Calculated properties

crystal; symmetry; system; theory; remark; result; experimental value
LaCoP; I41md; on the lattice of LaRhP; PBEsol+SOC; -; "density of states within about 0.2 eV of the Fermi level 0.998 states/eV per atom; largest spin moment on one atom 0.429 μB; largest orbital moment on one atom, in size 0.043 μB"; -
As4Cd3HgSb4; R3m; (0001)-plane biaxial strain: +4.5%; r2SCAN+D3(BJ)+SOC; -; volume 26.2 Å³ per atom; -
Al3As2P; I-4m2; (110)-plane biaxial strain: +1.6%; PET-OMat-S+D3(BJ) (machine-learned potential); -; volume 22.2 Å³ per atom; -
Ca3PbS4; P4/mmm; at a pressure of 2 GPa; HSE06; -; computed smallest direct gap 1.679 eV; -
S6SnTiZr; P3m1; under uniaxial strain of -2% in the [11-20] direction; r2SCAN+D3(BJ); -; "lattice constant a 3.582 Å; lattice constant c 17.54 Å; density 3.885 g/cm³; mean distance to the nearest neighbour 2.505 Å; shortest distance from Zr to its first shell of neighbours 2.535 Å; longest distance from Zr to its first shell of neighbours 2.550 Å"; -
RuSc2Zn2; I4/mmm; -; PBEsol+DMFT; -; "largest lasting moment of a d shell in the paramagnet 0.053 μB; largest instantaneous moment of a d shell 1.436 μB; mass enhancement of the quasiparticles 1.032"; -
Al4As2PSb; I-42m; -; PET-OMat-S (machine-learned potential); -; "lowest optical phonon at the zone centre (negative if imaginary) 87.14 cm⁻¹; mean lattice thermal conductivity at 300 K 32.18 W/(m K); lattice thermal conductivity across the c axis at 300 K 33.20 W/(m K); lattice thermal conductivity along the c axis at 300 K 30.14 W/(m K); mean lattice thermal conductivity at 300 K with a single isotope of each element 32.60 W/(m K)"; -
C4CoHgN4SSe3; P1; -; r2SCAN; without LO-TO splitting; highest zone-center phonon 2183 cm⁻¹; -
MgHg4STe4; I-4m2; at 1.5 GPa; HISS+SOC; -; computed smallest direct gap 0.683 eV; -
Si5Sn; Imm2; -; HSE06; doubtful: it includes the strain energy of another functional's geometry; formation energy 0.08 eV per atom; -
BrCaO; C2/m; -; PBEsol; doubtful: two programs disagree under PBEsol; volume 23.1 Å³ per atom; -
Cd8S6SeTe; R3m; uniaxial [0001] strain of +2%, laterally clamped; HSE06; -; "computed smallest direct gap 0.453 eV; energy relative to the unstrained cell 3.027 meV/atom; uniaxial stress, positive in tension 1.787 GPa"; -
AlBaInPd; R3m; -; HSE06; -; computed band gap 0.00 eV; -
SnTi2; I4/mmm; -; r2SCAN-L; -; volume 18.3 Å³ per atom; SnTi2 (P63/mmc): volume = 17.81 Å³/atom (diffraction)
V2AgPd5; I4/mmm; -; SevenNet-l3i5 (machine-learned potential); not the ground state; volume 15.2 Å³ per atom; -
CSiV2; Pmn21; same cell size and shape as Mo2CSi; BLYP; -; density of states within about 0.2 eV of the Fermi level 0.616 states/eV per atom; -